DFT results

## Mg2NCl in R-3m
DFT (LDA) results
cell volume per atom: 14 Å3/atom

## rock-salt CaS
DFT (LDA) results
cell volume per atom: 22 Å3/atom
measured: volume = 23.03 Å³/atom (diffraction)

## half-Heusler PtHfGe
DFT-PBE results
incompressibility: 151 GPa

## Mo3NbSe8 in Imm2
GFN1-xTB (tight binding) results
calculated E_gap: 0.0 eV

## ordered Hf0.75Zr0.25Se2 in Pmm2
revPBE results
calculated E_gap: 0.3 eV

## TiBaO3 in Amm2, -1.5% uniaxial strain along [001]
rigid-ion Morse (force field) results
remark: doubtful
strain energy Es: 2.166 meV per atom
σ (uniaxial, tension positive): -3.664 GPa

## NbTaCrC3 in I4mm
SevenNet-l3i5 (machine-learned potential) results
ΔEf: -0.3 eV atom⁻¹

## ordered InSe0.5S0.5 in P-6m2
vdW-DF-cx results
calculated E_gap: 0.5 eV

## GdPt2 in Fd-3m
WC results
calculated E_gap: 0.0 eV

## Al4CaMgO8 in F-43m
MACE-MPA-0 (machine-learned potential) results
lowest optical phonon frequency at Γ (imaginary shown as negative): 221.2 cm⁻¹

## Pb3SSe2 in P-3m1
DFT (LDA) results
remark: without LO-TO splitting
highest Γ-point phonon frequency: 128 cm⁻¹

## Fe2Mn in P-3m1, -0.75% biaxial strain in the (0001) plane
WC results
mean density of states in a window of roughly ±0.2 eV centred on EF: 1.290 states/eV per atom
Fermi-surface average of vF: 2.697 10⁵ m/s
spin polarization near the Fermi level: 51.19 %
maximum spin magnetic moment on a single atom: 2.049 μB

## Al3PAs2 in Imm2
PET-OMat-S (machine-learned potential) results
remark: without LO-TO splitting
highest Γ-point phonon frequency: 409 cm⁻¹

## Cd2SSe in R-3m
MACE-MPA-0 (machine-learned potential) results
GH: 28.10 GPa
VRH Young's modulus: 73.48 GPa
C11: 99.29 GPa
C12: 44.39 GPa
C13: 46.11 GPa
C33: 100.2 GPa

## ordered InTe0.5Se0.5 in R3m, at 2 GPa
r2SCAN+D3(BJ) results
volumetric change: -6.416 %

## GeSi11 in C2, +2.25% shear strain between [100] and [010]
DFT-r2SCAN results
electron band mass: 0.35 m₀

## ordered Cd0.5Hg0.5Se in P-4m2, +0.5% biaxial strain in the (001) plane
Stillinger-Weber (force field) results
strain energy Es: 0.338 meV per atom
⟨σ∥⟩ (tension positive): 0.385 GPa

## H4NiO2Cl2 in C2/m
rSCAN results
total magnetic moment per atom: 0.2 μ_B/atom

## TiZrHfN3 in P3m1, -1.5% biaxial strain in the (0001) plane
MS2 results
remark: doubtful: the k-mesh, or the interpolation on it, may be too coarse
mean density of states in a window of roughly ±0.2 eV centred on EF: 0.329 states/eV per atom

## Ti2ZrO6 in C2, -0.75% biaxial strain in the (100) plane
DFT-PBEsol results
calculated E_gap: 3.8 eV

## AlTi6SiC4 in P-6m2, +1% biaxial strain in the (0001) plane
PET-OMat-S (machine-learned potential) results
strain energy Es: 2.852 meV per atom
⟨σ∥⟩ (tension positive): 3.590 GPa

## ZnPbO2 in P4/nmm, +1% biaxial strain in the (001) plane
PBE+D3(BJ) results
hole effective mass mh* harmonically averaged over directions: 0.770 m₀

## In3BiO6 in R3, +1% biaxial strain in the (0001) plane
MACE-MPA-0 (machine-learned potential) results
strain energy Es: 2.144 meV per atom
⟨σ∥⟩ (tension positive): 2.437 GPa

## α-quartz SiO2 in P3221
non-SCC DFTB (tight binding) results
E − E(Pccn): -13.39 meV per atom

## cubic diamond (C)
DFT-PBE results
⟨ε∞⟩: 5.750
static refractive index n(0) averaged over directions: 2.398
birefringence (ne − no): 0.000
measured: electronic permittivity = 5.7 (diamond, square of refractive index), refractive index = 2.41 (diamond, at 600 nm); C (graphite, P63/mmc): size of the birefringence = 0.5 (single crystal)

## ordered Zr0.6Ti0.4N in I4/mmm
PW91 results
calculated E_gap: 0.0 eV

## ordered Ta0.5Nb0.5As0.5P0.5 in Imm2, +1.6% biaxial strain in the (001) plane
DFT-PBE results
unit-cell edge length a: 3.444 Å
lattice parameter b: 3.471 Å
unit-cell edge length c: 11.44 Å
density: 9.221 g/cm3
average nearest-neighbor distance ⟨dNN⟩: 2.579 Å
min. Ta–1NN distance: 2.543 Å

## Co2P in Fm-3m
DFT-PBE results
incompressibility: 222 GPa

## Mg2GeTiO6 in P4/mmm
DFT-PBEsol results
density: 4.186 g/cm3
average nearest-neighbor distance ⟨dNN⟩: 2.000 Å
unit-cell edge length a: 3.763 Å
unit-cell edge length c: 7.429 Å
mean distance d_avg of the 6 nearest atoms from the Ge site: 1.856 Å

## wurtzite Si0.5Ge0.5 in P63mc
DFT-PBE results
GH: 55.76 GPa
VRH Young's modulus: 133.6 GPa
E − E(Pm): 4.82 meV per atom
Poisson's ratio (Hill): 0.198
hardness (Vickers, empirical estimate): 8.420 GPa

## TaSiC2 in P-4m2
DFT-PBE results
cell volume per atom: 12 Å3/atom

## ZnNiW6 in Pm-3
PET-OMat-S (machine-learned potential) results
ΔEf: 0.2 eV atom⁻¹